First-principles data

In the lab, C14H22Cl2Cu2N4O2 (P-1) at ambient pressure shows a volume of 9.98 Å³/atom (293 K, diffraction). At the rVV10 level, C14H22Cl2Cu2N4O2 (space group P-1) (at 6 GPa) (remark: doubtful: the cell isn't fully relaxed) shows a V/N of 8 Å3/atom.
According to CHGNet 0.3.0 (machine-learned potential), Ba3ScMn2O9 (space group No. 164) (remark: not the ground state) has a V/N of 13 Å3/atom.
At the rVV10 level, SnReS2Se2 (space group No. 12) (remark: doubtful: it relaxed to a cell whose proportions differ from the given one's by over 8%) shows a V/N of 23 Å3/atom.
According to GGA-PBEsol, TiSi (space group Cmmm) (+1% uniaxial strain along [001]) has a V/N of 14 Å3/atom.
According to SevenNet-l3i5 (machine-learned potential), Co3Pt2Ni (space group P3m1) has a V/N of 13 Å3/atom.
At the MACE-MPA-0 (machine-learned potential) level, Fe2P-type Pt2Ge (space group P-62m) shows a V/N of 16 Å3/atom.
According to GGA-PBEsol, Nb2MoAl12 (space group No. 8) (+0.5% uniaxial deformation along [010]) has a V/N of 17 Å3/atom.
At the MACE-MPA-0 (machine-learned potential) level, RhAg7 (space group No. 225) shows a V/N of 17 Å3/atom.
When AuCl3 (P21/c) is measured, the volume is 26.81 Å³/atom (diffraction). According to HSE06+D3, AuCl3 (space group P21/c) has a V/N of 29 Å3/atom.
According to GGA-PBEsol, MoRh8 (space group No. 139) has a V/N of 14 Å3/atom.
At the HSE level, La2C2As4ClF (space group No. 6) shows a V/N of 25 Å3/atom.
According to PBEsol+D3, Ca5Bi2O2 (space group No. 123) has a V/N of 23 Å3/atom.
According to PET-MAD-S 1.6 (machine-learned potential), Mo2As3 (space group No. 12) ((001) in-plane biaxial strain of -0.8%) has a V/N of 18 Å3/atom.
At the r²SCAN level, AlBiSe (space group No. 62) shows a V/N of 29 Å3/atom.
At the r²SCAN level, Au9CuNi2 (space group No. 65) shows a V/N of 16 Å3/atom.
At the HSE12 level, cubic perovskite BaMoO3 shows a V/N of 13 Å3/atom.